MgO, V_O[0], 32-atom cell; PBEsol; calculated width of the largest electronic gap close to EF 2.921 eV; calculated energy gap between occupied and unoccupied states 2.921 eV [observed: undoped MgO (rocksalt, Fm-3m): band gap 7.77 eV (300 K)]
monoclinic Mg4HfZrO8 in C2/m; HSE06; calculated width of the largest electronic gap close to EF 5.694 eV; calculated energy gap between occupied and unoccupied states 5.694 eV
cubic GeC7 in P-43m, V_C[0] (next to 4 C), 32-atom cell; RPBE (remark: doubtful); calculated width of the largest electronic gap close to EF 0.654 eV
monoclinic HgP4 in P21/c, Si_P (next to 2 P), 1 in 24; PBEsol (remark: doubtful: it relaxed to a cell whose proportions differ from the given one's by over 8%); calculated width of the largest electronic gap close to EF 0.491 eV; calculated energy gap between occupied and unoccupied states 0.000 eV
NaBiS2 in R-3m; B3LYP; calculated width of the largest electronic gap close to EF 2.608 eV; calculated energy gap between occupied and unoccupied states 2.608 eV [observed: NaBiS2 (alloy, Fm-3m): band gap 1.4 eV (nanostructure, optical absorption)]
Mg2CdZnO4 in P3m1, neutral Zn interstitial, 32-atom cell; HSE06+D4 (remark: doubtful); calculated width of the largest electronic gap close to EF 1.283 eV
cubic BaSnO3 in Pm-3m, In_Sn, 1 in 8; LAK; calculated width of the largest electronic gap close to EF 2.188 eV; calculated energy gap between occupied and unoccupied states 0.000 eV [observed: undoped BaSnO3 (perovskite, Pm-3m): band gap 3.1 eV]
β-K2CO3; HSEsol; calculated width of the largest electronic gap close to EF 5.687 eV; calculated energy gap between occupied and unoccupied states 5.687 eV
tetragonal HfZr3O8 in P-4m2, La_Zr (site 1 of 2), 16.7% La; PW91 (remark: doubtful: the moment doesn't fit the electron count, so bands are partly filled on this k-mesh); calculated width of the largest electronic gap close to EF 3.800 eV; calculated energy gap between occupied and unoccupied states 0.000 eV
rhombohedral Zr3Ge3N8 in R3, Hf_Zr, 1 in 6; HSE06@PBE; calculated width of the largest electronic gap close to EF 3.417 eV; calculated energy gap between occupied and unoccupied states 3.417 eV
monoclinic BaGa4Se7 in Pc, Li_i[0], 24-atom cell; r²SCAN; calculated width of the largest electronic gap close to EF 1.859 eV; calculated energy gap between occupied and unoccupied states 0.000 eV [observed: undoped BaGa4Se7 (Pc): band gap 2.91 eV (80 K)]
Hf3ZrO8 in Pmm2, neutral Hf vacancy (site 2 of 2), 24-atom cell; PBEsol (remark: doubtful: the moment doesn't fit the electron count, so bands are partly filled on this k-mesh); calculated width of the largest electronic gap close to EF 3.788 eV; calculated energy gap between occupied and unoccupied states 0.000 eV
rhombohedral Ga2SeS in R3m; HSE06@PBE; calculated width of the largest electronic gap close to EF 1.871 eV; calculated energy gap between occupied and unoccupied states 1.871 eV
cubic ThPtSn in F-43m, Hf_Th, 1 in 8; HSEsol; calculated width of the largest electronic gap close to EF 1.017 eV; calculated energy gap between occupied and unoccupied states 1.017 eV
HfZrO4 in Pc; HSE06@PBE; calculated width of the largest electronic gap close to EF 5.972 eV; calculated energy gap between occupied and unoccupied states 5.972 eV
monoclinic OsRuAs4 in P2/m, V_As[0] (next to 1 As, 2 Os and 1 Ru), 24-atom cell; SCAN (remark: doubtful: the moment doesn't fit the electron count, so bands are partly filled on this k-mesh); calculated width of the largest electronic gap close to EF 0.262 eV; calculated energy gap between occupied and unoccupied states 0.000 eV
monoclinic Hg4TiGeSe8 in C2, V_Hg[0] (site 2 of 3), 28-atom cell; r²SCAN; calculated width of the largest electronic gap close to EF 0.918 eV; calculated energy gap between occupied and unoccupied states 0.918 eV
trigonal TiSiC2 in P3m1, Ti_Si[0] (site 1 of 2), 32-atom cell; HSEsol; calculated width of the largest electronic gap close to EF 1.712 eV; calculated energy gap between occupied and unoccupied states 1.712 eV
monoclinic Cd2Zn3S4Se in Cm; HSE06@PBE; calculated width of the largest electronic gap close to EF 1.556 eV; calculated energy gap between occupied and unoccupied states 1.556 eV
InGaP2 in P3m1, Zn substituting for Ga (site 1 of 3), 1 in 9; PBE; calculated width of the largest electronic gap close to EF 0.682 eV; calculated energy gap between occupied and unoccupied states 0.000 eV [observed: undoped InGaP2 (phase not stated): band gap 1.8 eV]
rhombohedral CdHgSSe in R3m, Bi_Cd, 1 in 7; mBJ; calculated width of the largest electronic gap close to EF 0.954 eV; calculated energy gap between occupied and unoccupied states 0.000 eV
trigonal Mg4GeSiO8 in P3m1; WC; calculated width of the largest electronic gap close to EF 3.701 eV; calculated energy gap between occupied and unoccupied states 3.701 eV
trigonal MoSSe in P3m1; HSE06@PBE; calculated width of the largest electronic gap close to EF 1.019 eV; calculated energy gap between occupied and unoccupied states 1.019 eV [observed: MoSSe (P3m1): optical gap 1.78 eV (film, 1 layer, 0 K, photoluminescence of the neutral exciton)]
monoclinic MgZn4O5 in Cm; r2SCAN+rVV10; calculated width of the largest electronic gap close to EF 1.462 eV; calculated energy gap between occupied and unoccupied states 1.462 eV [observed: Zn0.8Mg0.2O (alloy, wurtzite, P63mc): optical gap 3.75 eV (film, 300 K, nominal composition, Mg fraction 0.1725 by EDX, Tauc plot of absorption)]
cubic CaF2, V_F[0], 24-atom cell; PBEsol; calculated width of the largest electronic gap close to EF 5.427 eV; calculated energy gap between occupied and unoccupied states 0.702 eV [observed: undoped CaF2 (fluorite, Fm-3m): band gap 12.0 eV]
hexagonal Ga2AlP3 in P63mc, Se_P (next to 3 Al and 1 Ga), 1 in 18; r²SCAN; calculated width of the largest electronic gap close to EF 1.656 eV; calculated energy gap between occupied and unoccupied states 0.000 eV
CdZnAsI in R3m, Al substituting for Zn, 1 in 7; PBEsol; calculated width of the largest electronic gap close to EF 0.250 eV; calculated energy gap between occupied and unoccupied states 0.000 eV
montroydite (HgO) in Pnma, N substituting for O, 1 in 16; r2SCAN+D4; calculated width of the largest electronic gap close to EF 1.279 eV; calculated energy gap between occupied and unoccupied states 1.279 eV [observed: undoped HgO (montroydite, Pnma): band gap 1.9 eV]
MnBi2Se4 in P-1; PBE (remark: not the ground state); calculated width of the largest electronic gap close to EF 0.234 eV; calculated energy gap between occupied and unoccupied states 0.234 eV
monoclinic GeSiN2O in Cm, under -2.25% of biaxial strain in the (100) plane (on the ordered crystal's own axes); HSE06@PBE; calculated width of the largest electronic gap close to EF 5.504 eV; calculated energy gap between occupied and unoccupied states 5.504 eV
hexagonal Zn2Sn3O8 in P63mc, P_O (next to 3 Sn), 1 in 16; HSEsol; calculated width of the largest electronic gap close to EF 0.456 eV; calculated energy gap between occupied and unoccupied states 0.000 eV; net magnetic moment of the simulation cell (spin only) 1 μ_B; highest spin magnetic moment among all atomic sites 0.307 μ_B
sulvanite-type Cu3TaS4 in P-43m; PBEsol; calculated width of the largest electronic gap close to EF 1.874 eV; calculated energy gap between occupied and unoccupied states 1.874 eV [observed: band gap 2.75 eV (sulvanite)]